Ni<sub>2</sub>GaSb<sub>2</sub> (P-3m1); DFT (r2SCAN); bulk modulus: 39 GPa
Cu2SnO3 (C2/m); DFT (r2SCAN); bulk modulus: 131 GPa
α-yttrium fluorosulfide; DFT (r2SCAN); bulk modulus: 114 GPa
rock-salt lutetium nitride; DFT (r2SCAN); bulk modulus: 186 GPa
KPaO3 (Pm-3m); DFT (r2SCAN); bulk modulus: 144 GPa
NdSeF (P4/nmm); DFT (r2SCAN); bulk modulus: 95 GPa
YBO<sub>3</sub> (yttrium borate) (R-3c); DFT (r2SCAN); bulk modulus: 147 GPa [experimental value: YBO3 (monoclinic pseudo-vaterite, C2/c): bulk modulus = 164 GPa (high-pressure powder XRD)]
ZrGa<sub>2</sub> (Cmmm); DFT (r2SCAN); bulk modulus: 109 GPa